DFT results

compound & space group & method & remark & highest zone-center phonon [cm-1] & experimental value \\
\hline
β-copper aluminum dioxide & - & HSE06 hybrid DFT & without LO-TO splitting & 835 & CuAlO2 (rhombohedral delafossite, R-3m): highest zone-centre phonon 767.2 cm⁻¹ (Raman spectroscopy) \\
rhombohedral In$_4$GaPSb$_4$ & R3m & DFT (PBEsol) & without LO-TO splitting & 295 & - \\